First-principles data

With r2SCAN, we obtain for NaPrP2S6 in #14 a formation energy of -1.11 eV atom⁻¹.

With r2SCAN+rVV10, we obtain for Sr2CaAlO in #123 a formation energy of -1.34 eV atom⁻¹.

With r2SCAN, we obtain for Na4ScNp3N8 in #12 a formation energy of -1.15 eV atom⁻¹.

Calculations on La8RhAu5 in #82 with r2SCAN yield a formation energy of -0.73 eV atom⁻¹.

With r2SCAN, we obtain for La3GeC in #26 a formation energy of -0.50 eV atom⁻¹.

Calculations on Y2Cu3Zn2 in #12 with r2SCAN yield a formation energy of -0.26 eV atom⁻¹.

With r2SCAN+rVV10, we obtain for C20H20S2 in P-1 a formation energy of -0.05 eV atom⁻¹.

Calculations on Rb2InWF6 in #225 with r2SCAN+U yield a formation energy of -2.57 eV atom⁻¹.

With r2SCAN+U, we obtain for Ca2CeNbO6 in #7 a formation energy of -3.45 eV atom⁻¹.

Calculations on C6H5FeO5S in C2/c with r2SCAN+rVV10 yield a formation energy of -0.55 eV atom⁻¹.

With r2SCAN, we obtain for NiAuBi3 in #12 a formation energy of 0.03 eV atom⁻¹.

With r2SCAN, we obtain for Mg8Pt6Sb in R-3 a formation energy of -0.72 eV atom⁻¹.

Calculations on NaClF6 in C2/m with r2SCAN+rVV10 yield a formation energy of -1.24 eV atom⁻¹.

Calculations on TiV5Cr6 in #71 with r2SCAN yield a formation energy of 0.04 eV atom⁻¹.

Calculations on C12H12N2O5 in #2 with r2SCAN+rVV10 yield a formation energy of -0.19 eV atom⁻¹.

With r2SCAN+U+rVV10, we obtain for Mn3SBr7 in #143 a formation energy of -0.86 eV atom⁻¹.

Calculations on AlSb2O6 in #150 with r2SCAN yield a formation energy of -1.93 eV atom⁻¹.

Calculations on YPSe4 in #2 with r2SCAN+rVV10 yield a formation energy of -0.99 eV atom⁻¹.

With r2SCAN+rVV10, we obtain for Cs2LiSrBr5 in #36 a formation energy of -2.10 eV atom⁻¹.

Calculations on GdPdGe in Pmmn with r2SCAN yield a formation energy of -1.00 eV atom⁻¹.

Calculations on CsLuPo2 in #166 with r2SCAN+rVV10 yield a formation energy of -1.29 eV atom⁻¹.

With r2SCAN, we obtain for Sr2Ni5Zn12 in R-3m a formation energy of -0.22 eV atom⁻¹.

Calculations on CaMg5In2 in Immm with r2SCAN yield a formation energy of -0.19 eV atom⁻¹.

With r2SCAN, we obtain for Y4Mg3Ni2 in P2/m a formation energy of -0.24 eV atom⁻¹.

With r2SCAN, we obtain for CaRh2Zn4 in #136 a formation energy of -0.40 eV atom⁻¹.

With r2SCAN, we obtain for Mg2ZrPt in #216 a formation energy of -0.62 eV atom⁻¹.

With r2SCAN+rVV10, we obtain for monohydrocalcite (CaCO3·H2O) a formation energy of -1.95 eV atom⁻¹.

With r2SCAN+U, we obtain for Tl2MoF5 in #15 a formation energy of -2.40 eV atom⁻¹.

Calculations on LaFeO3 (lanthanum ferrite) in #99 with r2SCAN+U yield a formation energy of -2.78 eV atom⁻¹. When LaFeO3 (Pnma) is measured, the formation enthalpy is -2.801 eV/atom (compiled experimental thermochemistry).

With r2SCAN+rVV10, we obtain for Cs8O3I2 in C2/m a formation energy of -1.35 eV atom⁻¹.

With r2SCAN, we obtain for W2Ir9Pd in #123 a formation energy of -0.22 eV atom⁻¹.

With r2SCAN+rVV10, we obtain for NiSe2Br in C2/m a formation energy of -0.29 eV atom⁻¹.